DFT results

crystal & symmetry & functional & remark & mean atomic volume [A^3/atom] & expt. \\
\hline
Cd2Hg2SSe3 & #6 & PBE & - & 29 & - \\
PtZnAl4 & #97 & LDA & - & 16 & - \\
Y2O3 & R-3c & r2SCAN & - & 15 & Y2O3 (Ia-3): volume 14.81 Å³/atom (diffraction) \\
sphalerite zinc monoselenide & - & PBEsol & - & 22 & volume 22.55 Å³/atom (diffraction) \\
Fe2P-type dipalladium silicide & - & PET-OMAD-S (machine-learned potential) & - & 14 & volume 13.94 Å³/atom (diffraction) \\
Mg2LaNi & #63 & MACE-MPA-0 (machine-learned potential) & doubtful: it relaxed to a cell whose proportions differ from the given one's by over 8% & 23 & volume 22.75 Å³/atom (diffraction) \\
In2GaAlAs4 & Pmm2 & PBEsol & - & 25 & - \\
Li2TiGeO5 & #129 & PBEsol & - & 11 & - \\
zinc-blende BeSe & F-43m & LDA & - & 16 & - \\
CuPdSn8 & C222 & r2SCAN & - & 24 & - \\
CoNi & R-3m & MEAM (force field) & - & 11 & - \\
red zinc diphosphide & - & PET-MAD-S 1.6 (machine-learned potential) & - & 20 & volume 19.99 Å³/atom (diffraction) \\